Computed values

compound & symmetry & case & method & average volume per atom [Å^3/atom] & lab value \\
\hline
hexagonal ordered Zr₀.₅Ti₀.₅B₂ & P6/mmm & superlattice with a 1 + 1 repeat & HSE06 & 9.3 & - \\
trigonal NiCu₂ & P3̄m1 & - & OFR2 & 10.9 & - \\
orthorhombic In₄GaP₄Bi & Imm2 & - & PBEsol & 26.4 & - \\
tetragonal VNi₆Bi & P4/mmm & (001) biaxial strain, ε = -3% & N12 & 11.9 & - \\
K & Im-3m & -1% biaxial strain in the (001) plane & MACE-MPA-0 (machine-learned potential) & 74.5 & unstrained K (Im-3m): volume 75.62 Å³/atom (diffraction) \\
tetragonal K₂GeF₂Cl₄ & I4/mmm & - & SevenNet-l3i5 (machine-learned potential) & 24.6 & - \\
orthorhombic TaMo₂N₃ & Amm2 & - & HSE06 & 10.1 & - \\
rhombohedral Y₂Cu₃Zn & R3̄m & - & HSE06 & 18.0 & - \\
monoclinic NaZnSO₄F & C2/c & - & PBEsol & 11.7 & - \\
Ga4AsP3 & P-43m & - & r2SCAN+D3(BJ) & 20.8 & - \\
tetragonal ordered Zn₀.₅Cd₀.₅O & P4/mmm & - & r2SCAN+D4 & 11.6 & - \\
monoclinic ordered InTa₀.₅Nb₀.₅O₄ & P2 & - & PBEsol & 12.1 & - \\
tetragonal TiNbCN & P4mm & - & PBEsol & 10.2 & - \\
rock-salt indium arsenide & - & - & r2SCAN & 22.9 & InAs (F-43m): volume 27.79 Å³/atom (diffraction) \\
Hf2Zr2S3Se5 & P3m1 & -1.5% biaxial strain in the (0001) plane & HSE06+D3(BJ) & 22.3 & - \\
tetragonal CsInS₂ & I4̄m2 & - & PBEsol & 28.5 & - \\